Relaxed structures from a DFT study of interstitial Co in As2Te3 (C2/m)

They can include metastable forms and reference structures, such as a clean host or a free molecule. Learned potentials proposed many of the starting structures, and made any amorphous part.

A periodic cell (As20CoTe30, charge -1), relaxed in r2SCAN+rVV10 with forces of up to 0.12 eV/Å left:
51
Lattice="-0.8559 0 9.9521 7.3066 -10.0542 0.0239 7.3066 10.0542 0.0239" pbc="T T T"
Te 5.367 2.035 0.326
Te 5.476 -6.024 0.392
Te 5.48 -2.017 0.393
Te 12.673 -0.023 0.355
Te 5.205 6.032 0.435
As 9.906 -4.03 1.324
As 2.935 -2.039 1.365
As 10.237 4.046 1.384
As 10.141 0.035 1.499
As 2.829 1.973 1.463
Te 7.476 4.007 2.611
Te 7.475 8.054 2.609
Te 7.526 -8.05 2.751
Te 7.524 0.011 2.753
Te 7.145 -4.026 2.921
Te 3.663 -0.015 3.338
Te 11.102 -1.918 3.437
Te 10.973 2.025 3.368
Te 3.798 3.933 3.411
Te 3.594 -4.021 3.456
Co 9.61 -4.015 3.606
As 1.163 -0.037 4.143
As 8.381 6.032 4.121
As 8.473 2.044 4.175
As 8.568 -5.976 4.375
As 8.559 -2.065 4.374
As 5.269 6.03 5.688
As 5.462 -6.06 5.802
As 5.455 -1.984 5.802
As 12.577 -0.033 5.793
As 5.28 2.046 5.766
Te 9.988 -4.021 6.323
Te 2.963 -2.013 6.565
Te 10.096 0.059 6.63
Te 2.801 1.948 6.601
Te 10.277 4.028 6.586
Te 6.259 4.072 7.222
Te 6.25 7.994 7.222
Te 6.362 -8.112 7.305
Te 6.456 -4.022 7.288
Te 6.363 0.067 7.296
As 3.58 -0.005 8.519
As 10.877 2.012 8.543
As 3.736 -4.023 8.588
As 3.513 3.958 8.641
As 10.824 -1.956 8.68
Te 8.261 -6.154 9.58
Te 8.269 -1.902 9.606
Te 1.088 -0.065 9.575
Te 8.389 2.079 9.596
Te 8.471 6.034 9.552

A periodic cell (As20CoTe30, charge +2, atomic moments summing to 0.9 μB), relaxed in r2SCAN+rVV10 with forces of up to 0.12 eV/Å left:
51
Lattice="-0.8559 0 9.9521 7.3066 -10.0542 0.0239 7.3066 10.0542 0.0239" pbc="T T T"
Te 5.394 -6.005 0.401
Te 5.395 -2.037 0.405
Te 12.685 0.045 0.406
Te 5.389 1.968 0.378
Te 5.503 6.034 0.412
As 10.273 -4.018 1.178
As 2.861 -2.049 1.413
As 10.109 0.067 1.432
As 2.813 1.937 1.411
As 10.166 4.054 1.433
Te 7.45 -8.038 2.661
Te 7.434 -0.007 2.654
Te 7.4 4.019 2.717
Te 7.4 8.044 2.722
Te 7.271 -4.022 2.76
Te 3.572 -4.026 3.434
Co 9.731 -4.024 3.447
Te 3.598 0.058 3.38
Te 10.897 1.945 3.402
Te 3.697 3.837 3.439
Te 10.999 -1.829 3.457
As 1.087 0.005 4.157
As 8.387 1.999 4.177
As 8.389 6.03 4.235
As 8.43 -6.062 4.282
As 8.425 -1.981 4.275
As 5.448 6.032 5.716
As 5.383 -6.059 5.782
As 5.378 -1.986 5.782
As 12.645 0.027 5.835
As 5.331 1.987 5.813
Te 10.13 -4.019 6.112
Te 2.885 -2.002 6.559
Te 10.192 4.012 6.577
Te 10.162 -0.003 6.737
Te 2.847 2.017 6.714
Te 6.358 -4.023 7.238
Te 6.313 4.034 7.286
Te 6.315 8.032 7.284
Te 6.325 -8.027 7.355
Te 6.326 -0.02 7.351
As 3.546 -0.059 8.522
As 10.849 2.072 8.541
As 3.696 -4.021 8.582
As 10.986 -1.862 8.643
As 3.672 3.874 8.619
Te 8.397 -6.013 9.629
Te 8.398 -2.029 9.62
Te 1.032 -0.087 9.556
Te 8.336 2.096 9.572
Te 8.441 6.032 9.657

A periodic cell (As40CoTe60, charge +2, atomic moments summing to 1.2 μB), relaxed in r2SCAN+rVV10:
101
Lattice="-14.6132 0 -0.0479 -6.4507 10.0542 -9.9761 -6.4507 -10.0542 -9.9761" pbc="T T T"
Te -14.828 0.006 -19.609
As -17.39 0.03 -18.525
Te -12.688 -1.993 -17.113
Te -19.97 0.027 -17.071
Te -12.649 2.06 -17.043
Te -16.445 -2.019 -16.603
Te -23.783 -0.009 -16.648
Te -16.482 1.999 -16.565
As -11.639 -4.005 -15.612
As -18.874 -2.012 -15.576
As -11.611 0.021 -15.581
As -18.922 2.024 -15.544
As -11.507 4.094 -15.502
As -15.121 -4.041 -14.358
As -22.409 -2.032 -14.372
As -15.094 -0.017 -14.354
As -22.429 1.996 -14.399
As -15.064 4.012 -14.351
Te -10.2 6.042 -13.402
Te -10.235 -6.018 -13.302
Te -17.55 -4.023 -13.331
Te -10.238 -2.03 -13.309
Te -17.533 -0.023 -13.309
Te -10.25 1.999 -13.321
Te -17.506 4.018 -13.343
Te -21.328 -4.034 -12.867
Te -21.351 -0.03 -12.871
Te -21.294 3.96 -12.858
Te -14.03 -6.047 -12.84
Te -14.035 -2.033 -12.838
Te -14.014 1.986 -12.831
Te -14.001 6.027 -12.838
As -9.336 -8.052 -11.382
As -16.616 -6.085 -11.384
As -9.319 -4.035 -11.402
As -16.619 -1.972 -11.387
As -9.335 -0.013 -11.389
As -16.607 2.023 -11.385
As -9.337 3.996 -11.358
As -16.63 6.029 -11.402
As -9.327 8.067 -11.334
Te -19.194 -6.03 -10.355
Te -19.198 -2.007 -10.359
Te -19.19 2.014 -10.362
Te -19.186 6.038 -10.363
Te -11.871 -8.022 -10.283
Te -11.851 -4.026 -10.301
Te -11.878 -0.022 -10.293
Te -11.88 4.023 -10.312
Te -11.873 8.054 -10.298
Te -15.678 4.037 -9.655
Te -15.674 8.037 -9.651
Te -15.675 -8.058 -9.648
Te -8.356 -6.039 -9.631
Te -15.679 -4.018 -9.555
Te -8.363 -1.993 -9.639
Te -15.676 0.017 -9.649
Te -8.386 2.014 -9.647
Te -8.374 6.028 -9.644
As -18.304 -3.998 -8.702
As -18.257 -8.075 -8.638
As -10.854 -5.993 -8.586
As -10.86 -2.018 -8.597
As -18.25 0.068 -8.647
As -10.943 2.011 -8.569
As -18.237 4.055 -8.61
As -10.923 6.046 -8.572
As -18.233 8.044 -8.602
Te -13.533 -5.898 -7.066
Te -13.546 -2.129 -7.059
Te -6.216 -0.014 -7.067
Te -13.528 2.021 -7.097
Te -6.242 4.027 -7.139
Te -13.52 6.047 -7.11
Te -6.202 -4.008 -7.049
Te -17.24 -6.082 -6.67
Co -15.593 -4.008 -6.675
Te -17.26 -1.956 -6.68
Te -17.332 2.019 -6.677
Te -17.352 6.032 -6.686
Te -9.892 -4.023 -6.622
Te -10.043 0.013 -6.6
Te -10 4.021 -6.634
As -12.474 0.03 -5.574
As -5.161 2.027 -5.613
As -12.427 4.054 -5.6
As -12.285 -4.006 -5.53
As -5.092 -2.038 -5.549
As -8.618 -2.021 -4.375
As -15.979 -0.002 -4.415
As -8.644 1.992 -4.371
As -15.955 4.011 -4.392
As -15.84 -4.022 -4.319
Te -11.066 -2.001 -3.373
Te -3.794 0.023 -3.336
Te -11.085 2.036 -3.331
Te -14.845 -1.956 -2.869
Te -14.891 2.02 -2.89
Te -7.568 -0.005 -2.846
As -10.156 -0.019 -1.397
Te -12.741 0.01 -0.374

A periodic cell (As40CoTe60, charge +3), relaxed in r2SCAN+rVV10:
101
Lattice="-14.6132 0 -0.0479 -6.4507 10.0542 -9.9761 -6.4507 -10.0542 -9.9761" pbc="T T T"
Te -14.793 -0.012 -19.644
As -17.318 0.027 -18.592
Te -12.693 -2.024 -17.078
Te -12.67 1.993 -17.097
Te -19.973 0.039 -17.046
Te -23.788 0.007 -16.681
Te -16.375 2.005 -16.595
Te -16.416 -2.02 -16.452
As -18.957 -2.001 -15.608
As -11.602 -0.031 -15.563
As -18.805 2.017 -15.551
As -11.587 3.975 -15.564
As -11.609 -4.021 -15.541
As -15.206 -3.935 -14.457
As -22.519 -1.988 -14.498
As -15.165 -0.088 -14.445
As -22.218 2.003 -14.371
As -15.047 3.982 -14.344
Te -10.257 -6.078 -13.374
Te -10.089 1.996 -13.403
Te -10.295 -2.02 -13.335
Co -19.201 -1.948 -13.264
Te -17.594 0.044 -13.312
Te -17.501 3.987 -13.332
Te -10.243 5.983 -13.303
Te -17.619 -3.985 -13.246
Te -21.131 -3.756 -13.06
Te -14.033 -6.026 -12.891
Te -13.99 -2.041 -12.935
Te -21.235 -0.189 -12.907
Te -13.999 1.961 -12.876
Te -21.285 4.008 -12.87
Te -14.006 6.019 -12.822
As -9.267 -8.078 -11.452
As -9.259 3.994 -11.398
As -16.606 6.032 -11.411
As -9.314 7.995 -11.381
As -16.548 -6.18 -11.339
As -9.216 -4.001 -11.345
As -9.366 -0.054 -11.314
As -16.507 2.066 -11.321
As -16.368 -2.118 -11.248
Te -19.118 -2.075 -10.591
Te -19.156 -6.062 -10.355
Te -19.142 2.008 -10.356
Te -11.842 -8.074 -10.285
Te -11.747 -4.052 -10.345
Te -11.837 -0.002 -10.292
Te -11.828 4.014 -10.289
Te -19.166 5.984 -10.324
Te -11.847 8.029 -10.293
Te -8.296 -6.043 -9.686
Te -15.674 8.039 -9.655
Te -15.662 -8.106 -9.648
Te -15.546 -4.105 -9.599
Te -8.315 -2.021 -9.608
Te -15.607 -0.002 -9.618
Te -8.337 1.97 -9.624
Te -15.626 4.042 -9.625
Te -8.346 6.004 -9.628
As -18.282 -0.076 -8.849
As -18.271 -8.155 -8.645
As -10.837 -6.059 -8.586
As -18.132 -4.247 -8.566
As -18.216 4.075 -8.579
As -10.891 5.988 -8.599
As -18.228 8.04 -8.605
As -10.846 -2.043 -8.496
As -10.86 2.008 -8.545
Te -13.448 -6.035 -7.147
Te -6.153 -4.043 -7.107
Te -13.48 -2.03 -7.127
Te -6.144 -0.029 -7.078
Te -13.506 1.996 -7.108
Te -6.187 3.981 -7.066
Te -13.544 6.004 -7.071
Te -17.306 -6.067 -6.708
Te -17.332 6.047 -6.662
Te -9.951 -4.032 -6.633
Te -17.22 -2.046 -6.6
Te -9.984 -0.027 -6.609
Te -17.243 1.937 -6.57
Te -9.986 4.003 -6.594
As -12.406 -4.052 -5.624
As -5.065 -2.039 -5.574
As -12.438 -0.024 -5.607
As -12.428 4.001 -5.574
As -5.11 2.002 -5.507
As -16.129 3.69 -4.72
As -16 -4.026 -4.477
As -16.035 -0.167 -4.493
As -8.613 -2.031 -4.38
As -8.626 2.02 -4.39
Te -11.066 -2.041 -3.352
Te -3.824 -0.062 -3.325
Te -11.073 2.025 -3.342
Te -14.939 1.942 -3.038
Te -14.894 -2.084 -2.946
Te -7.58 -0.009 -2.854
As -10.181 -0.065 -1.467
Te -12.753 -0.039 -0.407

A periodic cell (As40CoTe60, charge +1), relaxed in r2SCAN+rVV10:
101
Lattice="-14.6132 0 -0.0479 -6.4507 10.0542 -9.9761 -6.4507 -10.0542 -9.9761" pbc="T T T"
Te -14.819 -0.042 -19.686
As -17.386 0.01 -18.568
Te -12.611 1.988 -17.208
Te -12.634 -2.007 -17.112
Te -19.931 -0.001 -17.116
Te -23.717 0.01 -16.654
Te -16.387 1.975 -16.654
Te -16.425 -2.016 -16.619
As -11.569 -4.019 -15.603
As -18.86 -2.025 -15.581
As -11.576 0.02 -15.628
As -18.835 2.02 -15.615
As -11.617 4.041 -15.617
As -15.126 -4.022 -14.418
As -22.389 -2.019 -14.397
As -15.091 -0.005 -14.379
As -22.356 2.024 -14.355
As -15.068 4.027 -14.42
Te -10.119 6.034 -13.781
Te -17.547 -4.02 -13.371
Te -17.516 4.008 -13.397
Te -10.226 -6.037 -13.339
Te -10.222 -2.009 -13.338
Te -17.534 -0.013 -13.322
Te -10.199 1.99 -13.308
Te -14.034 -6.021 -12.864
Te -21.321 -4.028 -12.887
Te -14.027 -2.025 -12.863
Te -21.305 -0.035 -12.862
Te -13.985 2.011 -12.905
Te -13.97 6.027 -12.915
Te -21.252 4.006 -12.83
As -9.343 -8.046 -11.453
As -16.573 -6.079 -11.43
As -9.278 -4.028 -11.368
As -16.572 -1.964 -11.431
As -9.338 -0.011 -11.449
As -16.594 2.028 -11.438
As -9.318 3.97 -11.366
As -16.599 6.035 -11.449
As -9.312 8.089 -11.363
Te -19.127 2.019 -10.363
Te -19.131 6.033 -10.353
Te -11.862 -8.037 -10.336
Te -19.16 -6.028 -10.306
Te -11.843 -4.024 -10.297
Te -19.151 -2.016 -10.31
Te -11.857 -0.01 -10.334
Te -11.855 4.029 -10.341
Te -11.854 8.029 -10.341
Te -15.608 -8.064 -9.709
Te -8.33 -6.034 -9.661
Te -8.329 -2.013 -9.661
Te -15.603 0.027 -9.709
Te -8.366 2.058 -9.709
Te -15.635 4.038 -9.707
Te -15.636 8.036 -9.705
Te -15.637 -4.02 -9.637
Te -8.353 6.036 -9.633
As -18.174 -4.023 -8.786
As -18.147 -8.075 -8.587
As -10.857 -6.031 -8.594
As -10.858 -2.009 -8.598
As -18.139 0.041 -8.588
As -10.925 2.009 -8.588
As -18.17 4.033 -8.633
As -10.883 6.036 -8.584
As -18.172 8.043 -8.629
Te -6.158 0.023 -7.237
Te -13.477 -6.051 -7.143
Te -6.496 -4.023 -7.083
Te -13.477 -1.987 -7.144
Te -13.48 2.017 -7.142
Te -6.187 4.029 -7.144
Te -13.511 6.039 -7.112
Te -9.935 0.04 -6.678
Te -17.267 2.006 -6.68
Te -17.274 6.035 -6.662
Te -17.164 -6.12 -6.607
Te -9.993 -4.021 -6.622
Te -17.159 -1.921 -6.604
Te -9.976 4.031 -6.639
Co -18.662 -4.016 -6.51
As -5.129 1.999 -5.66
As -12.442 -4.018 -5.624
As -5.161 -2.02 -5.645
As -12.385 0.001 -5.644
As -12.412 4.046 -5.606
As -15.67 -4.029 -4.433
As -8.617 -2.024 -4.441
As -15.915 -0.027 -4.386
As -8.647 2.01 -4.405
As -15.939 4.019 -4.42
Te -11.065 -1.999 -3.419
Te -3.754 0.017 -3.333
Te -11.089 2.022 -3.344
Te -14.804 -2.002 -2.862
Te -7.538 -0.005 -2.93
Te -14.859 2.039 -2.886
As -10.147 -0.016 -1.462
Te -12.681 -0.007 -0.389

A periodic cell (As40CoTe60, charge -1), relaxed in r2SCAN+rVV10:
101
Lattice="-14.6132 0 -0.0479 -6.4507 10.0542 -9.9761 -6.4507 -10.0542 -9.9761" pbc="T T T"
Te -14.837 -0.001 -19.647
As -17.477 0.005 -18.871
Te -12.669 -2.028 -17.073
Te -20.445 0.004 -17.07
Te -12.668 2.029 -17.075
Co -17.989 0.006 -16.715
Te -23.83 -0.004 -16.566
Te -16.35 -1.962 -16.523
Te -16.344 1.967 -16.517
As -18.948 -1.842 -15.614
As -18.936 1.861 -15.617
As -11.551 4.01 -15.553
As -11.553 -4.007 -15.55
As -11.664 0.002 -15.548
As -22.427 -1.991 -14.398
As -22.432 1.979 -14.402
As -15.104 -3.971 -14.316
As -15.091 -0.005 -14.306
As -15.106 3.96 -14.316
Te -10.218 -6.003 -13.331
Te -17.539 -3.981 -13.281
Te -10.249 -2.005 -13.287
Te -10.25 1.999 -13.287
Te -17.539 3.976 -13.28
Te -10.222 5.999 -13.329
Te -17.511 -0.001 -13.227
Te -21.312 -3.995 -12.896
Te -21.343 -0.003 -12.867
Te -21.313 3.985 -12.9
Te -14.021 -6.032 -12.848
Te -13.996 -2.017 -12.786
Te -13.998 2.007 -12.786
Te -14.021 6.024 -12.844
As -9.297 -8.008 -11.408
As -16.641 -6 -11.422
As -9.303 -4.006 -11.362
As -9.316 -0.001 -11.366
As -9.304 3.999 -11.361
As -16.639 5.986 -11.421
As -9.296 7.999 -11.41
As -16.593 -1.994 -11.344
As -16.593 1.987 -11.344
Te -11.899 -7.952 -10.417
Te -11.898 7.954 -10.406
Te -19.167 -6.015 -10.326
Te -11.829 -4.031 -10.265
Te -19.142 -2.008 -10.284
Te -19.143 1.996 -10.285
Te -11.83 4.023 -10.264
Te -19.169 6.007 -10.325
Te -11.855 -0.002 -10.238
Te -15.675 -8.054 -9.677
Te -8.314 -6.041 -9.66
Te -8.316 6.04 -9.661
Te -15.674 8.055 -9.674
Te -15.635 -4.061 -9.63
Te -8.335 -2.011 -9.625
Te -15.626 0 -9.591
Te -8.335 2.015 -9.623
Te -15.635 4.059 -9.625
As -18.206 -8.043 -8.602
As -18.171 -4.03 -8.576
As -18.175 4.032 -8.576
As -18.207 8.041 -8.602
As -10.846 -6.063 -8.522
As -10.877 -2.015 -8.543
As -18.176 0.001 -8.548
As -10.875 2.023 -8.538
As -10.85 6.073 -8.522
Te -13.465 -6.095 -7.178
Te -13.463 6.101 -7.171
Te -6.18 -4.027 -7.07
Te -13.482 -2.038 -7.094
Te -6.173 0 -7.051
Te -13.477 2.044 -7.088
Te -6.183 4.026 -7.066
Te -17.265 -6.059 -6.64
Te -9.965 -4.08 -6.613
Te -17.258 -2.029 -6.62
Te -9.962 -0.003 -6.6
Te -17.257 2.026 -6.621
Te -9.963 4.081 -6.612
Te -17.268 6.056 -6.641
As -12.425 -4.1 -5.626
As -12.401 0.002 -5.579
As -12.422 4.11 -5.617
As -5.087 -2.017 -5.543
As -5.087 2.02 -5.543
As -15.941 -4.063 -4.432
As -8.648 -2.028 -4.368
As -15.955 -0.007 -4.437
As -8.652 2.017 -4.374
As -15.936 4.048 -4.426
Te -11.104 -2.042 -3.38
Te -3.783 -0.003 -3.369
Te -11.106 2.035 -3.385
Te -14.878 -2.028 -2.915
Te -7.576 -0.003 -2.867
Te -14.876 2.014 -2.911
As -10.183 -0.007 -1.41
Te -12.737 -0.003 -0.349

A periodic cell (As40CoTe60, atomic moments summing to 1 μB), relaxed in r2SCAN+rVV10:
101
Lattice="-14.6132 0 -0.0479 -6.4507 10.0542 -9.9761 -6.4507 -10.0542 -9.9761" pbc="T T T"
Te -14.792 -0.019 -19.649
As -17.345 0.003 -18.564
Te -12.601 2.024 -17.168
Te -12.635 -2.004 -17.103
Te -19.929 -0.001 -17.105
Te -16.408 -2.012 -16.614
Te -23.72 0.008 -16.647
Te -16.392 1.997 -16.623
As -11.565 -4.017 -15.588
As -18.844 -2.019 -15.579
As -11.577 0.033 -15.621
As -18.847 2.022 -15.61
As -11.595 4.068 -15.573
As -15.103 -4.024 -14.408
As -22.37 -2.015 -14.373
As -15.074 0.008 -14.385
As -22.38 2.036 -14.371
As -15.086 4.033 -14.408
Te -10.204 6.033 -13.484
Te -17.535 -4.022 -13.379
Te -17.53 4.013 -13.364
Te -10.207 -6.035 -13.331
Te -10.209 -2.008 -13.33
Te -17.518 0.003 -13.348
Te -10.207 1.99 -13.292
Te -14.018 -6.03 -12.867
Te -21.301 -4.023 -12.859
Te -14.014 -2.019 -12.866
Te -21.298 -0.019 -12.865
Te -13.987 2.023 -12.894
Te -13.997 6.028 -12.884
Te -21.287 4.015 -12.849
As -9.312 -8.053 -11.426
As -16.586 -6.086 -11.447
As -9.282 -4.026 -11.362
As -16.587 -1.962 -11.446
As -9.315 0.002 -11.423
As -16.594 2.028 -11.42
As -9.303 3.989 -11.378
As -16.612 6.031 -11.438
As -9.299 8.072 -11.377
Te -19.169 -6.069 -10.372
Te -19.164 -1.974 -10.374
Te -11.844 -8.041 -10.326
Te -11.838 -4.023 -10.295
Te -11.842 -0.006 -10.324
Te -19.127 2.001 -10.336
Te -11.844 4.02 -10.319
Te -19.148 6.033 -10.341
Te -11.845 8.037 -10.322
Te -15.608 -8.054 -9.705
Te -15.692 -4.022 -9.655
Te -15.605 0.016 -9.705
Te -8.341 2.035 -9.672
Te -15.639 4.036 -9.687
Te -15.637 8.035 -9.686
Te -8.324 -6.025 -9.643
Te -8.326 -2.015 -9.645
Te -8.339 6.035 -9.648
As -18.255 -4.021 -8.848
As -18.139 -8.059 -8.568
As -10.854 -6.034 -8.588
As -10.855 -2.008 -8.587
As -18.133 0.026 -8.567
As -10.89 2.012 -8.581
As -18.175 4.037 -8.616
As -10.869 6.036 -8.587
As -18.173 8.041 -8.614
Te -6.15 -0.006 -7.197
Te -13.488 -6.046 -7.143
Te -13.488 -1.995 -7.141
Te -13.478 2.012 -7.127
Te -6.188 4.026 -7.129
Te -13.491 6.035 -7.108
Te -6.553 -4.019 -7.041
Te -17.271 2.011 -6.67
Te -17.275 6.037 -6.661
Te -17.153 -6.087 -6.574
Te -10.011 -4.025 -6.588
Te -17.147 -1.95 -6.573
Te -9.941 0.013 -6.644
Te -9.958 4.026 -6.635
Co -18.722 -4.015 -6.541
As -12.464 -4.021 -5.612
As -5.138 -2.04 -5.602
As -12.396 -0.006 -5.631
As -5.128 1.99 -5.647
As -12.396 4.036 -5.601
As -15.855 -4.028 -4.423
As -8.638 -2.034 -4.432
As -15.937 -0.033 -4.4
As -8.631 1.994 -4.412
As -15.915 4.022 -4.396
Te -11.08 -2.007 -3.386
Te -11.074 2.005 -3.369
Te -3.759 0.021 -3.316
Te -14.84 -2.006 -2.877
Te -7.541 -0.017 -2.921
Te -14.848 2.028 -2.889
As -10.144 -0.021 -1.445
Te -12.677 0.01 -0.363

A periodic cell (As20CoTe30, charge +3), relaxed in r2SCAN+rVV10:
51
Lattice="-0.8559 0 9.9521 7.3066 -10.0542 0.0239 7.3066 10.0542 0.0239" pbc="T T T"
Te 5.44 -6.038 0.359
Te 5.444 -2.006 0.37
Te 12.668 0.066 0.418
Te 5.367 1.939 0.406
Te 5.332 6.033 0.596
As 9.966 -4.02 1.164
As 2.951 -2.09 1.386
As 9.953 0.21 1.431
As 2.65 1.809 1.405
As 10.258 4.106 1.411
Te 7.467 -8.058 2.779
Te 7.464 0.024 2.79
Te 7.564 -4.024 2.943
Te 7.526 4.277 2.878
Te 7.525 7.79 2.876
Te 3.902 -4.021 3.325
Te 11.244 -2.013 3.295
Te 3.94 4.006 3.286
Co 5.464 6.028 3.275
Te 3.507 0.043 3.429
Te 10.825 1.976 3.45
As 0.993 0.017 4.255
As 8.31 2 4.285
As 8.838 -5.835 4.436
As 8.843 -2.221 4.44
As 8.84 6.033 4.473
As 12.473 -0.016 5.644
As 5.171 2.025 5.628
As 5.166 6.027 5.584
As 5.314 -6.029 5.687
As 5.332 -2.012 5.699
Te 9.805 -4.027 6.317
Te 2.846 -1.997 6.557
Te 10.14 4.008 6.583
Te 10.043 -0.041 6.701
Te 2.742 2.048 6.683
Te 6.261 4.045 7.012
Te 6.256 8.012 7.006
Te 6.223 -8.068 7.169
Te 6.327 -4.028 7.178
Te 6.238 0.027 7.181
As 3.608 -4.017 8.473
As 3.675 -0.033 8.598
As 10.971 2.04 8.615
As 10.873 -1.769 8.707
As 3.565 3.774 8.694
Te 8.312 -6.086 9.564
Te 8.314 -1.964 9.569
Te 1.047 -0.11 9.592
Te 8.348 2.123 9.619
Te 8.429 6.035 9.619

A periodic cell (As40CoTe60, charge +3), relaxed in r2SCAN+rVV10:
101
Lattice="-14.6132 0 -0.0479 -6.4507 10.0542 -9.9761 -6.4507 -10.0542 -9.9761" pbc="T T T"
Te -14.825 -0.001 -19.621
As -17.418 0.048 -18.5
Te -12.652 -1.999 -17.124
Te -19.951 0.033 -17.06
Te -12.636 2.064 -17.031
Te -23.774 0.018 -16.654
Te -16.411 -2.001 -16.614
Te -16.532 2.016 -16.526
As -11.63 -4.009 -15.6
As -11.608 0.033 -15.586
As -18.801 -2.042 -15.508
As -18.978 2.029 -15.542
As -11.416 4.139 -15.456
As -15.143 -4.031 -14.399
As -22.389 -2.015 -14.389
As -15.066 0.002 -14.359
As -22.434 1.995 -14.409
As -15.037 4.034 -14.35
Te -10.228 6.04 -13.476
Te -17.592 -4.015 -13.418
Te -10.22 -6.013 -13.313
Te -10.218 -2.033 -13.331
Te -17.505 -0.03 -13.278
Te -10.249 1.997 -13.325
Te -17.483 4.027 -13.328
Te -14.035 -6.025 -12.869
Te -21.33 -4.03 -12.885
Te -14.04 -2.031 -12.868
Te -21.352 -0.012 -12.868
Te -21.283 3.982 -12.914
Te -13.997 2.002 -12.818
Te -13.973 6.037 -12.822
As -9.322 -4.034 -11.457
As -9.332 -8.058 -11.389
As -16.645 -6.168 -11.385
As -16.638 -1.871 -11.379
As -9.334 0.001 -11.402
As -16.567 2.076 -11.35
As -16.617 6.035 -11.395
As -9.343 3.978 -11.313
As -9.327 8.085 -11.294
Te -19.222 -6.054 -10.387
Te -19.22 -1.979 -10.384
Te -19.183 2.042 -10.357
Te -19.161 6.04 -10.35
Te -11.869 -8.002 -10.288
Te -11.858 -4.02 -10.328
Te -11.881 -0.034 -10.298
Te -11.877 4.034 -10.292
Te -11.866 8.058 -10.277
Te -15.681 -8.066 -9.655
Te -8.388 2.02 -9.66
Te -8.353 -6.043 -9.641
Te -8.362 -1.982 -9.646
Te -15.677 0.029 -9.647
Te -15.65 4.049 -9.636
Te -8.367 6.03 -9.638
Te -15.641 8.03 -9.633
Te -15.696 -4.018 -9.381
As -18.311 -8.117 -8.663
As -18.368 -3.991 -8.749
As -18.293 0.111 -8.663
As -10.833 -5.973 -8.625
As -10.839 -2.031 -8.64
As -18.218 4.078 -8.577
As -18.208 8.031 -8.575
As -10.978 1.994 -8.54
As -10.902 6.046 -8.542
Te -13.514 2.015 -7.084
Te -6.208 4.019 -7.134
Te -13.466 6.051 -7.054
Te -13.553 -5.795 -7.043
Te -6.206 -4.013 -6.96
Te -13.576 -2.24 -7.049
Te -6.185 -0.038 -7.049
Te -17.171 -6.038 -6.709
Co -15.589 -4.013 -6.687
Te -17.201 -2.02 -6.732
Te -17.32 1.988 -6.674
Te -17.334 6.032 -6.675
Te -9.841 -4.01 -6.608
Te -10.103 0.011 -6.562
Te -9.972 4.01 -6.641
As -12.543 0.02 -5.583
As -5.151 2.002 -5.599
As -12.205 -4.002 -5.471
As -5.009 -2.095 -5.492
As -12.355 4.092 -5.524
As -15.846 -4.016 -4.358
As -8.585 -2.026 -4.371
As -15.981 0.014 -4.421
As -8.617 1.996 -4.373
As -15.944 4.005 -4.411
Te -11.037 -2.001 -3.362
Te -3.792 0.021 -3.337
Te -11.055 2.048 -3.305
Te -14.823 -1.969 -2.93
Te -14.887 2.019 -2.892
Te -7.544 0.005 -2.831
As -10.104 -0.063 -1.371
Te -12.726 -0.017 -0.374

A periodic cell (As20CoTe30, charge +3), relaxed in r2SCAN+rVV10:
51
Lattice="-0.8559 0 9.9521 7.3066 -10.0542 0.0239 7.3066 10.0542 0.0239" pbc="T T T"
Te 5.432 -2.102 0.349
Te 5.32 -6.064 0.383
Te 5.341 1.991 0.391
Te 12.682 0.089 0.47
Te 5.481 6.126 0.49
As 2.738 2.028 1.04
As 2.889 -2.119 1.444
As 10.08 0.066 1.404
As 10.235 -3.738 1.465
As 10.113 4.004 1.457
Te 7.423 -0.037 2.761
Te 7.385 4.016 2.781
Te 7.565 8.053 2.86
Te 7.523 -8.064 3.017
Te 7.449 -4.057 2.983
Te 3.616 -4.089 3.386
Te 10.916 -2 3.407
Te 10.847 1.977 3.427
Te 3.846 0.035 3.457
Te 3.853 4.032 3.665
As 8.355 2.002 4.256
As 8.444 5.999 4.302
As 8.42 -1.992 4.356
As 1.325 -0.027 4.42
As 8.55 -6.045 4.452
As 4.91 -1.651 5.355
As 4.858 5.779 5.514
As 5.041 -6.139 5.605
As 4.996 2.152 5.668
As 12.854 -0.046 5.8
Te 2.621 -1.995 6.628
Te 10.298 -0.052 6.552
Te 2.537 1.955 6.685
Te 9.927 3.995 6.671
Co 8.271 -6.109 6.784
Te 9.799 -4.069 6.777
Te 6.325 -4.293 6.979
Te 6.104 0.007 7.034
Te 6.16 4.079 7.115
Te 6.27 -7.874 7.225
Te 6.295 8.006 7.271
As 3.649 -4.134 8.55
As 11.079 -1.801 8.638
As 3.63 -0.164 8.583
As 10.783 2.08 8.583
As 3.808 4.163 8.814
Te 8.369 -5.947 9.424
Te 8.393 -1.981 9.637
Te 1.025 -0.063 9.628
Te 8.3 1.984 9.59
Te 8.423 6.045 9.615
